Computed values

According to MS-B86bl, CdZn₂MgS₂Se₂ (space group Pm) has an energy of formation of -0.79 eV per atom.
At the HSE03 level, PdIn (space group P6₃/mmc) (in the InCu lattice) (remark: without LO-TO splitting) shows a top optical phonon of 347 cm⁻¹.
At the r²SCAN+SOC level, ThLiNSe (space group R3̄m) shows a volume of 19.1 Å³ per atom.
According to DFT-HSE06, Al₂GaN₃ (space group Imm2) has an energy of formation of -1.17 eV per atom.
At the TASK level, TiTeSe₂S₂ (space group P1̄) (in the HfTeSe₂S₂ lattice) shows a calculated band gap of 0.45 eV.
According to G0W0+BSE, BaBO3 (space group P1) has a binding energy of the lowest direct exciton of 3.294 eV and a refractive index at 589 nm with excitons of 1.750.
At the DFT-HSE06 level, AlSn₂Mn₃ (space group Cmmm) (remark: not the ground state) shows an energy of formation of 0.02 eV per atom.
According to PET-OMAD-S (machine-learned potential), TiN (space group Pm-3m) (remark: without LO-TO splitting) has a top optical phonon of 465 cm⁻¹.
According to DFT-HSE06, Al₄GaN₂P₃ (space group I4̄m2) ((001) biaxial strain, ε = -0.8%) has a volume of 15.6 Å³ per atom.
At the DFT-r2SCAN level, InAl3As2Sb2 (space group R3m) (+3% biaxial strain in the (0001) plane) shows a lowest optical phonon at the zone centre (negative if imaginary) of 43.05 cm⁻¹.
According to HISS, FrRbAg2TeSe (space group C2/m) has a calculated band gap of 1.39 eV.
At the PET-OMat-S+D3(BJ) (machine-learned potential) level, Al₂ScYN₄ (space group C2/m) (remark: without LO-TO splitting) shows a top optical phonon of 671 cm⁻¹.
At the MACE-MPA-0 (machine-learned potential) level, aluminum monoxycarbide (space group R3̄m) shows an elastic constant C44 of 70.53 GPa, a Poisson's ratio (Hill average) of 0.303, a longitudinal speed of sound in a polycrystal of 9.427 km/s, a transverse speed of sound in a polycrystal of 5.014 km/s and an elastic Debye temperature of 765.9 K.
At the LDA (VWN) level, BiRbSe₂ (space group R3̄m) shows a mean electron mass of 0.16 electron masses.
At the DFT-PBEsol level, PtRhMo (space group I4mm) shows a lowest optical phonon at the zone centre (negative if imaginary) of 119.4 cm⁻¹, a resistivity from phonons at 300 K (in the basal plane) of 7.767 μΩ cm, a resistivity from phonons at 300 K (along c) of 25.88 μΩ cm, an electron-phonon coupling constant λ of 0.406 and an electrons' mean free path at 300 K of 7.939 nm.
At the DFT-r2SCAN level, Ge₃SSe₂ (space group C2/c) (remark: without LO-TO splitting) shows a top optical phonon of 189 cm⁻¹.
At the r²SCAN+SOC level, SnTi₃ (space group Pm3̄m) ((001) biaxial strain, ε = -0.8%) shows a calculated band gap of 0.00 eV.
At the SOGGA level, Cu3GeS4 (space group I-42m) shows a volume of 17.4 Å³ per atom. Measurements on Cu3GeS4 (C2/c) find a volume of 28.57 Å³/atom (296 K, diffraction).
According to PET-MAD-S 1.6+D3(BJ) (machine-learned potential), In₂Ca₂S₅ (space group P3̄m1) ((0001) biaxial strain, ε = -1.6%) has an energy relative to the unstrained cell of 4.081 meV/atom and a mean in-plane stress, positive in tension of -1.674 GPa.
At the DFT-HSE06 level, ordered GaP₀.₆Sb₀.₄ (space group R3m) shows a calculated smallest direct gap of 0.366 eV.
At the mBEEF level, SnBe₂GeAs₄ (space group I4̄) (remark: doubtful) shows a mean electron mass of 0.23 electron masses.
According to DFT-r2SCAN, AlAgSeTe (space group I2₁2₁2₁) (remark: without LO-TO splitting) has a top optical phonon of 347 cm⁻¹.
At the DFT-HSE06 level, BaNb2O6 (space group C2/m) shows an energy of formation of -2.94 eV per atom.
According to DFT-r2SCAN, Pb6SSe5 (space group C2/m) (remark: doubtful) has a hole mass (harmonic mean over directions) of 0.138 m_e.